Computed values

compound  space group  case  functional  remark  result  measured
RbAg3Te2  C2/m  -  r²SCAN  -  formation energy from the elements -0.5 eV atom⁻¹  -
CrMo3Fe16Rh4  P-43m  -  MACE-MPA-0 (machine-learned potential)  -  incompressibility 206 GPa  -
magnesium tin nitride (MgSnN2)  I-42d  (110) surface plane, slab thickness = 5.1 Å  TPSS  -  computed band gap 0.6 eV  bulk MgSnN2 (alloy, Fm-3m): band gap = 2.3 eV
In6AlSb7  P1  neutral Sb vacancy (site 1 of 7), 28-atom cell, from the pure elements  PBEsol+D3(BJ)  doubtful: it includes the strain energy of another functional's geometry  energy of formation 2.7 eV  -
Sc3Ir2Cu  P4/mmm  (110) surface, 8.9 Å film  HSE06  -  D(E) averaged from about 0.2 eV below to about 0.2 eV above EF 0.557 states/eV per atom  -
ordered ScTe0.5Se0.5  P6_3/mmc  (11-20) surface plane, slab thickness = 5.8 Å  r²SCAN  -  nearest-neighbor distance averaged over all atoms 2.646 Å; extent of the slab's atomic coordinates along the surface normal 4.493 Å; shortest interatomic distance 2.547 Å  -
SnGeTe2  Pmc21  sheet, 2 layers  rVV10  doubtful: the cells may differ in a second way, such as a distortion that only some of them made, so their differences needn't come from the stated change  E_vac − E_VBM 4.2 eV  -
Ta2Ru  P-3m1  Nb substitutional on Ta (next to 5 Ru and 3 Ta), 1 out of 24  r2SCAN+SOC  -  D(E) averaged from about 0.4 eV below to about 0.4 eV above EF 0.438 states/eV per atom  -
CaGa3Al  I4mm  neutral Al vacancy, 25-atom cell, from the pure elements  r²SCAN  -  energy of formation 0.6 eV  -
SrIr2GaSn  P4/nmm  neutral vacant Ir site (4-fold site), 30 atoms per supercell, pure elements as reference  HSE06  doubtful: it includes the strain energy of another functional's geometry  energy of formation 1.1 eV  -
Ga5Al2As2Sb5  P1  neutral As on the Sb site (site 2 of 5), 28 atoms per supercell, pure elements as reference  PET-OMAD-S+D3(BJ) (machine-learned potential)  -  energy of formation -0.4 eV  -
Rb2PdH4  P4_2/mnm  (100) surface plane, slab thickness = 14.5 Å  AM05  doubtful: it includes the strain energy of another functional's geometry  γ_surf 0.2 J/m^2  -